Within GGA-PBEsol, LaOsSiH2 in P63/mmc is found to have a volume per atom of 13.4 Å³ per atom.
Within r²SCAN, B72Mg35Th in P6/mmm, #191 is found to have a volume per atom of 9.7 Å³ per atom.
Within GGA-PBEsol, Ni5PdTa2 in P4/mmm, #123 is found to have a volume per atom of 12.5 Å³ per atom.
Within r²SCAN, AgO3Pt in Cmmm, #65 is found to have a volume per atom of 12.1 Å³ per atom.
Mn5Si in C2/m was studied in r²SCAN, where its volume per atom equals 12.5 Å³ per atom.
Co3Rh in C2/m, #12 was studied in r²SCAN, where its volume per atom equals 11.8 Å³ per atom.
AlH3NO4P in P3, #143 was studied in r2SCAN+D4, where its volume per atom equals 11.5 Å³ per atom.
As6Ba3In2Sr6Te3 in Aem2, #39 was studied in r2SCAN+rVV10, where its volume per atom equals 34.2 Å³ per atom.
GaLaSe3 in Pnma, #62 was studied in r²SCAN, where its volume per atom equals 23.5 Å³ per atom.
Within r²SCAN, ThAl3 in P63/mmc is found to have a volume per atom of 21.2 Å³ per atom.
Gd2NaOs5Si5 in P4/nmm, #129 was studied in r²SCAN, where its volume per atom equals 17.5 Å³ per atom.
inverse spinel Ga2MgO4 in Imma, #74 was studied in HSE, where its volume per atom equals 10.1 Å³ per atom.
Within r²SCAN, In2PbTi3 in Pmma, #51 is found to have a volume per atom of 19.9 Å³ per atom.
Within r²SCAN, C6N2Sn2Ti7V2 in P-3m1, #164 is found to have a volume per atom of 11.5 Å³ per atom.
Within r2SCAN+rVV10, Au2InBi2 in P63/mmc is found to have a volume per atom of 25.8 Å³ per atom.
Ta48Ge15Sb in P1 was studied in r²SCAN, where its volume per atom equals 17.4 Å³ per atom.
Cu7Hf4Si8Zn in P-42m, #111 was studied in r²SCAN, where its volume per atom equals 14.2 Å³ per atom.
CsIrPt5S10Te2 in P2/m, #10 was studied in r2SCAN+rVV10, where its volume per atom equals 28.6 Å³ per atom.
Within r²SCAN, F4LuNa in P3, #143 is found to have a volume per atom of 11.6 Å³ per atom.
AlAuIrTa in P4/nmm, #129 was studied in r²SCAN, where its volume per atom equals 15.9 Å³ per atom.
Al2HfSi in I4/mmm, #139 was studied in r²SCAN, where its volume per atom equals 16.2 Å³ per atom.
Fe2CoB3 in P-1 was studied in r²SCAN, where its volume per atom equals 8.0 Å³ per atom.
O4Sc2Zn in Fd-3m, #227 was studied in r2SCAN0, where its volume per atom equals 11.7 Å³ per atom.
Ca3O7Sn2 in Pnma, #62 was studied in r²SCAN, where its volume per atom equals 13.1 Å³ per atom.
Experiment gives O2Se (P42/mbc) a volume of 14.58 Å³/atom (139 K, diffraction). O2Se in P41212, #92 was studied in r2SCAN+rVV10, where its volume per atom equals 13.9 Å³ per atom.
Cu2Ti5O11 in P1 (no spin) was studied in r2SCAN+U, where its volume per atom equals 13.0 Å³ per atom.
Mg38GeO40 in P1 was studied in HSE, where its volume per atom equals 9.4 Å³ per atom.
Within r2SCAN+U, CrMo7O48Ta16 in P-1, #2 is found to have a volume per atom of 11.9 Å³ per atom.
Within r2SCAN+rVV10, Ta2Te2V in I4/mmm, #139 is found to have a volume per atom of 21.4 Å³ per atom.
Ca3Hf7In2Te5Y2 in I4/mmm, #139 was studied in GGA-PBEsol, where its volume per atom equals 25.2 Å³ per atom.
Ba2Hf2O14SSeSn2Sr6 in C2, #5 was studied in r²SCAN, where its volume per atom equals 16.7 Å³ per atom.
half-Heusler MgPtSb in F-43m was studied in r²SCAN, where its volume per atom equals 20.8 Å³ per atom.